Computed values

When a 2D form of ordered W0.5Mo0.5S2 in #8 (1-layer slab) is calculated with HSE06@PBE, the calculated bandgap energy is 2.36 eV. In experiments on W0.5Mo0.5S2 (alloy, P63/mmc), the optical gap is 1.87 eV (1 layer, reflectance contrast at room temperature).
We ran optB86b-vdW on a (100) thin film of O2V (~9 Å thick, outermost O replaced by Se) and found that its calculated bandgap energy is 0.00 eV.
We ran HSE06 on the Bi2CaMg2 (11-20) surface in #164 (7.2 Å thick film) and found that its calculated bandgap energy is 0.82 eV.
We ran HSE06@PBE on clinopyroxene GeMgO3 in #15 and found that its calculated bandgap energy is 4.18 eV. Measurements on GeMgO3 (Pbca) find an optical gap of 5.68 eV (polycrystal, 295 K, diffuse reflectance).
We ran PBE0@PBE on PbSnTe2 in C2/m and found that its calculated bandgap energy is 1.19 eV.
We ran HSE06@PBE on a 2D form of 2H-S2Sn (1-layer slab) and found that its calculated bandgap energy is 2.37 eV. Experiment gives S2Sn (P-3m1) a band gap of 2.27 eV (monolayer).
When a 2D form of S3Ti in #11 (1-layer slab) is calculated with HSEsol, the calculated bandgap energy is 1.10 eV. Experimentally, bulk S3Ti (P21/m) has a band gap of 1.3 eV.
We ran HSE06@PBE on alpha-quartz SiO2 in P3121 and found that its calculated bandgap energy is 7.69 eV. In the lab, it shows a band gap of 9.0 eV (quartz, approximate).